Computed values

Crystal & Symmetry & observed & Method & Volume [Å3/atom] \\
\hline
LaAuSb₂ & P4/nmm & volume = 25.66 Å³/atom (diffraction) & rev-vdW-DF2 & 26 \\
Zn₃In₂S₆ & P3m1 & volume = 22.29 Å³/atom (diffraction) & B3LYP & 23 \\
SnNb2O6 & C2/c & volume = 12.87 Å³/atom (diffraction) & PBE+D3 & 13 \\
Dy₂S₃ & Pnma & volume = 21.40 Å³/atom (diffraction) & PBE+D3 & 21 \\
YB₆ & Pm-3m & - & HSE06+D3 & 9 \\
tarapacaite (K₂CrO₄) & - & volume = 16.84 Å³/atom (diffraction) & PBE+D3 & 17 \\
cubic Laves phase CeAl₂ & - & volume = 21.74 Å³/atom (diffraction) & PBEsol, at 300 K with vibrations, on the crystal relaxed again in that & 21 \\
HfAu₂ & I4/mmm & - & r2SCAN0 & 18 \\
alpha-ZrSi & Pnma & volume = 17.41 Å³/atom (diffraction) & optB86b-vdW & 18 \\
sulvanite Cu₃VS₄ & P-43m & volume = 19.59 Å³/atom (diffraction) & revPBE+D3 & 18 \\
scheelite-type NaIO₄ & - & volume = 14.18 Å³/atom (diffraction) & B3LYP & 15 \\
Gd₅Si₃ & P6₃/mcm & volume = 25.19 Å³/atom (diffraction) & optB86b-vdW & 25 \\
montebrasite (LiAl(PO₄)(OH)) & - & volume = 8.90 Å³/atom (diffraction) & PBE+D3 & 9 \\
Pb₅S₂I₆ & C2/m & volume = 35.26 Å³/atom (diffraction) & DFT (r2SCAN) & 37 \\
β-KBiSe₂ & - & volume = 30.22 Å³/atom (298 K, diffraction) & PBE+D3 & 30 \\
perovskite KNiF3 & Pm-3m & - & vdW-DF-cx & 13 \\
cubic InAs & F-43m & volume = 27.79 Å³/atom (diffraction) & B3LYP & 30 \\
Heusler Mn2VGa & Fm-3m & volume = 14.15 Å³/atom (diffraction) & PET-OMat (a learned potential that was trained on PBE), at its own relaxed structure and not DFT's & 12 \\
LaRh & Cmcm & - & hybrid DFT (HSE06) & 24 \\
Na3As-type Na₃Sb & - & volume = 29.48 Å³/atom (diffraction) & PBE0 & 29 \\
Sr & Fm-3m & volume = 56.32 Å³/atom (diffraction) & r2SCAN+D3 & 56 \\
SeCl₄ & C2/c & volume = 27.18 Å³/atom (diffraction) & r2SCANh & 29 \\
Ga4SnSe7 & Pc & volume = 26.25 Å³/atom (293 K, diffraction) & B3LYP & 29 \\
alpha-K₂Hg₃Sn₂S₈ & - & volume = 27.20 Å³/atom (293 K, diffraction) & rVV10 & 28 \\